Computed values

We ran r2SCAN+D3(BJ)-ATM on BaOsF6 (R-3m) and found that its heat of formation is -2.84 eV atom⁻¹.
When AgCu2SbSe4 (I-42m) is calculated with DFT-LDA, the heat of formation is -0.11 eV atom⁻¹.
When Cs2NaIrCl6 (Fm-3m) is calculated with r2SCAN meta-GGA, the heat of formation is -1.65 eV atom⁻¹.
When Ti3GaC (Pm-3m) is calculated with PET-OMat-S (machine-learned potential), the heat of formation is -0.65 eV atom⁻¹.
When SrGa6 (Pm-3m) is calculated with SevenNet-l3i5 (machine-learned potential), the heat of formation is 0.15 eV atom⁻¹.
When Ba3Fe2CuO8 (Pmmm) is calculated with r2SCAN meta-GGA, the heat of formation is -2.12 eV atom⁻¹.
When RuInS4 (P21/c) is calculated with SOGGA (remark: doubtful: it includes the strain energy of another functional's geometry), the heat of formation is -0.35 eV atom⁻¹.
We ran BLYP on ZnSc2O (R-3m) and found that its heat of formation is -1.66 eV atom⁻¹.
We ran HSE06 hybrid DFT on Sr2UCdO6 (Fm-3m) and found that its heat of formation is -2.71 eV atom⁻¹.
When Ba2TcO4 (I4/mmm) is calculated with SevenNet-l3i5 (machine-learned potential), the heat of formation is -2.20 eV atom⁻¹.
When BaCu2Si (P63/mmc) is calculated with TM (remark: doubtful: it includes the strain energy of another functional's geometry), the heat of formation is -0.26 eV atom⁻¹.
When AlBNP (P3m1) is calculated with DFT (PBEsol), the heat of formation is -0.56 eV atom⁻¹.
We ran DFT-LDA on LiBi (P63/mmc) and found that its heat of formation is -0.24 eV atom⁻¹.
When In4S2Se3Te (Pm) is calculated with HSE06+D3(BJ) (remark: doubtful: it includes the strain energy of another functional's geometry), the heat of formation is -0.58 eV atom⁻¹.
When SiS2 (Ibam) is measured, the formation enthalpy is -250 kJ/mol (298 K, thermochemical tables). When CdI2-type SiS2 is calculated with PET-OMat-S+D3(BJ) (machine-learned potential), the heat of formation is -0.72 eV atom⁻¹.
We ran DFT-LDA on LaFeGa5 (P4/mmm) (remark: not the ground state; doubtful: it includes the strain energy of another functional's geometry) and found that its heat of formation is -0.40 eV atom⁻¹.
When Ba2Cr4As4N (Pmmm) (FM) is calculated with r2SCAN meta-GGA, the heat of formation is -0.72 eV atom⁻¹.
When Ni7Cd (Fm-3m) is calculated with GAM (remark: doubtful: it includes the strain energy of another functional's geometry), the heat of formation is 0.14 eV atom⁻¹.
When Sr4SSe3 (P4/mmm) is calculated with SevenNet-0 (machine-learned potential), the heat of formation is -2.08 eV atom⁻¹.
When NbMoCo8Al2 (P3m1) is calculated with r2SCAN meta-GGA (remark: doubtful), the heat of formation is -0.11 eV atom⁻¹.
When Rh8Ni (I4/mmm) is calculated with r2SCAN meta-GGA (remark: doubtful: it includes the strain energy of another functional's geometry), the heat of formation is 0.04 eV atom⁻¹.
When Al2CS (R-3m) is calculated with HSE06 hybrid DFT (remark: doubtful: it includes the strain energy of another functional's geometry), the heat of formation is -0.47 eV atom⁻¹.
When Cs3InF6 (I4/mmm) is calculated with DFT-LDA, the heat of formation is -2.85 eV atom⁻¹.
When Li2TaNbO6 (R3) is calculated with RPA@r2SCAN, the heat of formation is -2.80 eV atom⁻¹.
When Zr7Mn2 (C2/m) is calculated with DFT (PBEsol), the heat of formation is -0.03 eV atom⁻¹.
When Sc2AuTl (P4/mmm) is calculated with r2SCAN+SOC, the heat of formation is -0.66 eV atom⁻¹.
When HfVAl2N2 (Amm2) is calculated with DFT-LDA (remark: doubtful: it includes the strain energy of another functional's geometry), the heat of formation is -0.91 eV atom⁻¹.
We ran AM05 on AgLaPt2Al2 (P-3m1) (remark: doubtful: it includes the strain energy of another functional's geometry) and found that its heat of formation is -0.84 eV atom⁻¹.
When HfRh2Al5 (Cm) is calculated with DFT (PBEsol), the heat of formation is -0.50 eV atom⁻¹.
We ran HSE06 hybrid DFT on Fe5Pt3 (I4/mmm) and found that its heat of formation is -0.39 eV atom⁻¹.
We ran HSE06 hybrid DFT on LiBGeS4 (I-4) and found that its heat of formation is -0.67 eV atom⁻¹.
We ran TM on InGa3P2Sb2 (Cc) (remark: doubtful: it includes the strain energy of another functional's geometry) and found that its heat of formation is -0.10 eV atom⁻¹.